First-principles data

Na2Mg6(CO3)7 (P321) | HSE06 hybrid DFT | computed E<sub>gap</sub>: 6.79 eV
monoclinic LaNiO<sub>2</sub> (C2/m), double counting: following, bands: r2scan, kelvin: 600 | r²SCAN+DMFT at 600 K | share of a single magnetic ion species in the poorer gap edge's states by dynamical mean field theory (DMFT): 71 %
Y2NiRh4B4 (Fmmm) | r2SCAN meta-GGA | net magnetization: 0.00 μB per atom
(20-21) hexagonal HfN surface (P6<sub>3</sub>/mmc) | r2SCAN meta-GGA | surface energy σ: 2.12 J m-2
orthorhombic ZrV<sub>2</sub>O<sub>5</sub> (Cmcm) | PET-OMat, harmonic, on a structure that the potential relaxed and DFT didn't | lowest Γ-point optical phonon frequency from a machine-learned potential (negative if imaginary): 109 cm^-1 | MLIP highest zone-center phonon frequency without the non-analytical correction: 704 cm^-1 | lowest phonon frequency at cell-doubling wavevectors from a machine-learning potential (negative if imaginary): 62 cm^-1 | most negative phonon frequency (MLIP, 0 if no imaginary modes): 0 cm^-1 | maximum phonon frequency (machine-learning potential): 759 cm^-1 | average vibrational frequency calculated with a machine-learned force field: 355 cm^-1
chalcopyrite AgInS<sub>2</sub> (I-42d) | r2SCAN meta-GGA | mass per unit volume: 4.84 g cm⁻³ | energy relative to competing phases: -31 meV atom⁻¹ | atomization energy per atom: 3.37 eV/atom [experiment: density = 5 g/cm³ (chalcopyrite, X-ray)]
triclinic MgWMo<sub>2</sub>Se<sub>6</sub> (P-1) | r²SCAN+rVV10 | computed E<sub>gap</sub>: 0.52 eV
monoclinic ScZrPt<sub>2</sub>GeAs (P2<sub>1</sub>/m) | r²SCAN+D4 | net magnetization: 0.00 μB per atom
cubic Co<sub>2</sub>TiIn (Fm-3m) | r2SCAN meta-GGA | maximum local moment m<sub>max</sub>: 1.38 Bohr magnetons | saturation magnetisation μ_0M_s: 0.00 T | absolute spin polarisation at the Fermi level: 0.00 % | energy by which FM order is favored over the best competing order: -70 meV per magnetic atom
ThVO4 (I41/amd) | r2SCAN meta-GGA | net magnetization: 0.00 μB per atom
orthorhombic NiRuTaTe<sub>2</sub> (Pnma) | r²SCAN+rVV10 | ΔE<sub>f</sub>: -0.34 eV/atom
SrSmCrRuO6 (P2/c) | r2SCAN meta-GGA (remark: 4f moments left out) | maximum local moment m<sub>max</sub>: 2.27 Bohr magnetons | saturation magnetisation μ_0M_s: 0.00 T | energy by which FM order is favored over the best competing order: -92.8 meV per magnetic atom
monoclinic NaIn<sub>4</sub>Ru<sub>3</sub>O<sub>14</sub> (C2) | r2SCAN meta-GGA | energy gain of the lowest magnetic state found (collinear or noncollinear) over the trial's own order: 0.0 meV per magnetic atom | stabilisation energy of non-collinear magnetic order at fixed crystal structure: 0.0 meV per magnetic atom | energy lowering from the most stable collinear to a non-collinear spin structure: 0.0 meV per magnetic atom | energy lowering from the most stable planar or collinear to a non-coplanar spin structure: 0.0 meV per magnetic atom | ΔE = E(FM) − E(lowest order, noncollinear included): 194 meV per magnetic atom | net magnetization after relaxing the spin orientations: 0.00 T
(01-12) trigonal Fe<sub>6</sub>CoRhPt surface (P-3m1) | r2SCAN meta-GGA | surface energy σ: 2.44 J m-2
rhombohedral ZnSiO<sub>3</sub> (R3c) | r2SCAN meta-GGA | mean atomic volume: 8.4 Å^3/atom [experiment: ZnSiO3 (C2/c): volume = 11.05 Å³/atom (diffraction)]
monoclinic Fe<sub>5</sub>CoGeP<sub>2</sub> (Pm) | r2SCAN meta-GGA | elastic shear modulus: 65 GPa | modulus of elasticity in tension: 164 GPa